Simulation summary

[PBEsol+D3(BJ)] rhombohedral Sb2Se3, two-dimensional crystal, N = 2 layers: valence band maximum below the vacuum level = 5.23 eV; vs observed: Sb2Se3 (orthorhombic, Pbnm setting, Pnma): ionisation energy = 5.13 eV ((100) face, XPS valence band edge and secondary electron cut-off)
[r2SCAN] InCu3O2 (space group R-3m), (0001)-oriented surface, 6.5 Å thin film: valence band maximum below the vacuum level = 4.81 eV
[r2SCAN+D3(BJ)] LuOBiS2 (space group P4/nmm), sheet, 1 layer: valence band maximum below the vacuum level = 4.89 eV
[HSE06@PBE] CdTe, (1 1 0)-oriented surface, 9.3 Å thin film: valence band maximum below the vacuum level = 5.73 eV; vs observed: ionisation energy = 5.79 eV (single crystal, (110) face, 1x1 surface)
[HSE06@PBE] HgZnS2 (space group P3m1), (11-20)-oriented surface, 3.9 Å thin film: valence band maximum below the vacuum level = 6.80 eV
[PBEsol] GaAlN2 (space group P3m1), (11-20) surface, 7.9 Å film: valence band maximum below the vacuum level = 5.75 eV
[HSE06@PBE] InAl2P3 (space group Cmc2_1), (1 0 0)-oriented surface, 6.0 Å thin film: valence band maximum below the vacuum level = 6.27 eV
[PBE] MgZn4S5 (space group R3m), (11-20)-oriented surface, 5.8 Å thin film: valence band maximum below the vacuum level = 6.12 eV
[LDA] TiSnO4 (space group I-4m2), (1 0 0)-oriented surface, 3.8 Å thin film: valence band maximum below the vacuum level = 8.05 eV
[PBE] Pt4Se7Te, two-dimensional crystal (remark: doubtful): valence band maximum below the vacuum level = 4.89 eV
[PBEsol] MgO, (001) film, about 8 Å thick: valence band maximum below the vacuum level = 5.38 eV
[PBE] Si3C2Ge (space group Imm2), (100) surface, 6.5 Å film: valence band maximum below the vacuum level = 5.07 eV
[LDA] InAs, film with its surfaces parallel to the (110) planes, thickness ≈ 9 Å: valence band maximum below the vacuum level = 5.11 eV
[r2SCAN] B2O3 (space group R-3c), two-dimensional crystal, N = 2 layers: valence band maximum below the vacuum level = 7.55 eV
[PBE] B6P (space group R-3m), (0001)-oriented surface, 7.9 Å thin film: valence band maximum below the vacuum level = 5.53 eV
[PW91] ZnSiN2 (space group R3m), (11-20)-oriented surface, 9.1 Å thin film: valence band maximum below the vacuum level = 5.34 eV